Computed values

ZrMn4Si2 (zirconium manganese silicide) in P42/mnm, no. 136 | r2SCAN meta-GGA | cell volume per atom: 14.2 Å³ per atom
defect stannite zinc selenogallate | r2SCAN meta-GGA | cell volume per atom: 24.0 Å³ per atom
potassium hexabromohafnate in Fm-3m, no. 225 | r2SCAN+rVV10 | cell volume per atom: 31.9 Å³ per atom
intermetallic RhBi in Pnma, no. 62 | r2SCAN meta-GGA | cell volume per atom: 21.0 Å³ per atom [experiment: RhBi (P63/mmc): volume 20.55 Å³/atom (diffraction)]
Ag2SiS3 in Cmc21 | HSE06 hybrid DFT | cell volume per atom: 21.7 Å³ per atom
chalcopyrite CGSe in I-42d, no. 122 | r2SCAN meta-GGA | cell volume per atom: 21.8 Å³ per atom [experiment: volume 21.76 Å³/atom (293 K, diffraction)]
TlYTe2 in R-3m | r2SCAN+rVV10 | cell volume per atom: 34.1 Å³ per atom
chalcopyrite silver aluminium diselenide in I-42d, no. 122 | r2SCAN meta-GGA | cell volume per atom: 24.6 Å³ per atom [experiment: volume 23.83 Å³/atom (diffraction)]